Q: What does DFT (r2SCAN) give for Nb7 Rh6 (space group R-3m)?
A: The formation energy from the elements is -0.4 eV/atom.

Task: estimate the DFT-PBEsol result for the (2-30) surface of Hf11N12 (space group P-1).
Answer: workfunction 2.4 eV

Task: estimate the DFT (r2SCAN) result for N2 O11 Zr7 (space group P1).
Answer: density 5.96 g/cm³, formation energy ΔE<sub>cp</sub> relative to the most competing phases 36 meV atom⁻¹ and cohesive energy of the solid 7.40 eV/atom

Q: What does r2SCAN, against HSE06's band edges give for the hydrogen interstitial (H<sub>i</sub>) in O6 Sr1 Ta2 (space group Pnma)?
A: The donor depth below E<sub>c</sub> is 0.50 eV, the acceptor ionization energy is 4.32 eV, the trap depth of the deepest defect level, relative to the nearest band edge is 0.50 eV and the E<sub>f</sub>(H_i⁺) at the VBM referenced to H<sub>2</sub>(g) is -2.76 eV.

Task: estimate the r2SCAN+U result for SrV4O10 (space group P-1).
Answer: formation energy from the elements -2.6 eV/atom

Task: estimate the r2SCAN+U result for Cr3 Na1 O8 (space group C2/m).
Answer: bulk modulus K 45 GPa

Task: estimate the DFT (r2SCAN) result for Mg2 S4 Se1 Zn3 (space group Imm2).
Answer: formation energy from the elements -1.2 eV/atom

Q: What does RPBE give for Co1 Fe6 Ge1 (0001) (space group R-3m) (remark: on (0001), next to Fe)?
A: The E<sub>TS</sub> for H<sub>2</sub> dissociation in RPBE is 0.10 eV and the dissociative chemisorption energy of H<sub>2</sub> with fragments on neighbouring sites at the RPBE level is -0.66 eV.

Task: estimate the G0W0 with spin-orbit coupling result for As3 In5 Se3 (space group Cm).
Answer: calculated energy gap 1.2 eV

Task: estimate the DFT (r2SCAN) result for Al1 Pd1 Th1 (space group P-62m).
Answer: bulk modulus K 111 GPa

Task: estimate the DFT (r2SCAN) result for the (0001) surface of MnCoGe (space group P63mc).
Answer: NH<sub>3</sub> adsorption energy ΔE<sub>ads</sub> in the molecular state from r2SCAN -0.90 eV

Q: What does hybrid DFT (HSE06) give for ScOI (space group C2/m)?
A: The calculated smallest direct gap is 3.30 eV.

Task: estimate the a search for surface states (r2SCAN) result for kesterite Ag2ZnGeS4 (space group I-4) (face: (1 1 0)).
Answer: calculated part of the energy gap E<sub>g</sub> taken up by surface states 0.00 eV, calculated intrusion of filled surface bands into the bulk gap 0.00 eV and calculated in-gap extent of unoccupied surface states below the bulk CBM 0.00 eV

Task: estimate the TASK result for BaZnO2 (space group P3121).
Answer: calculated E<sub>g</sub>^dir − E<sub>g</sub> (TASK) 0.02 eV

Task: estimate the DFT (r2SCAN) result for N1 Sc6 Zr2 (space group C2/c).
Answer: surface energy for the energetically favored orientation and termination 1.23 J/m2 and work function Φ for the most stable facet and termination 3.21 eV

Task: estimate the hybrid DFT (HSE06) result for As1 In1 Te3 (space group R3m).
Answer: calculated energy gap 1.0 eV

Q: What does DFT (r2SCAN) give for the (110) surface of Sc2CuSb4 (space group P-4m2)?
A: The surface energy γ is 0.7 J/m2.

Task: estimate the DFT (r2SCAN) result for Mo4N3 (space group I4/mmm).
Answer: formation energy from the elements -0.2 eV/atom

Task: estimate the DFT (r2SCAN) result for Cu1 Dy2 Ni2 (112) (space group Immm) (NM calculation).
Answer: surface energy γ 1.4 J/m2

Task: estimate the the study of adsorption in HSE06+D4 (starting from r2SCAN's structures) result for B2 Mg1 O6 Zr1 (01-12) (space group R-3).
Answer: adsorption energy E<sub>ads</sub> of OH calculated using HSE06 with the D4 dispersion correction 2.10 eV

Q: What does DFT (r2SCAN) give for B2 La4 N5 (space group C2/m)?
A: The bulk modulus K is 138 GPa.

Task: estimate the DFT (r2SCAN) result for the (0001) surface of IrPt (space group R-3m).
Answer: surface energy γ 1.5 J/m2

Q: What does DFT (r2SCAN) give for As1 Te3 Zr3 (001) (space group P2<sub>1</sub>/m) (remark: on (001), next to Zr)?
A: The E<sub>FS</sub>(H<sub>2</sub>O dissociation, adjacent fragments, r²SCAN) is -0.18 eV.

Q: What does DFT (r2SCAN) give for the (010) surface of Sr2Nb2O7 (space group Cmc21)?
A: The adsorption energy of H<sub>2</sub>O at a cation site is -0.68 eV, the adsorption energy of CO at a cation site is -0.24 eV and the adsorption energy difference (CO minus H<sub>2</sub>O) at a metal or metalloid cation site is 0.44 eV.

Experiment gives YAl3(BO3)4 (R32) a volume of 9.03 Å³/atom (diffraction).
Task: estimate the DFT (r2SCAN) result for YAB (YAl<sub>3</sub>(BO<sub>3</sub>)<sub>4</sub>).
Answer: average volume per atom 9 Å3/atom

Task: estimate the hybrid DFT (HSE06) result for KV3O7 (space group C2/m).
Answer: calculated energy gap 1.9 eV

Task: estimate the r2SCAN+rVV10 result for the (11-20) surface of HgIn4As4Se (space group R3m).
Answer: surface energy γ 0.6 J/m2

Task: estimate the r2SCAN+U result for clinopyroxene SrMnGe<sub>2</sub>O<sub>6</sub> (010).
Answer: surface energy γ 0.8 J/m2

Q: What does r2SCAN+rVV10 give for Ca1 La1 Pd1 (space group Cmcm)?
A: The density is 5.07 g/cm³, the formation energy ΔE<sub>cp</sub> relative to the most competing phases is 20 meV atom⁻¹, the cohesive energy of the solid is 4.16 eV/atom and the DOS at E<sub>F</sub> is 0.84 per eV per atom.

Task: estimate the the study of a defect in DD-RSH-CAM (with r2SCAN+rVV10's lattice and size correction) result for the nitrogen interstitial (N<sub>i</sub>) in Cd1 Mg2 Se3 (space group Cc).
Answer: depth of the defect donor level below the conduction band edge (DD-RSH-CAM functional) 2.14 eV, acceptor charge transition level (CTL) of the defect above E<sub>V</sub> in DD-RSH-CAM 2.97 eV and deepest defect level from the nearest band edge (DD-RSH-CAM) 1.52 eV

Task: estimate the hybrid DFT (HSE06) result for Co1 Cr2 Se4 (space group C2/m).
Answer: calculated smallest direct gap 1.35 eV

Q: What does the study of adsorption in HSE06 (starting from r2SCAN's structures) give for Hf2 Hg1 Mo1 (001) (space group P4/mmm)?
A: The HSE06 adsorption energy of H is -0.888 eV.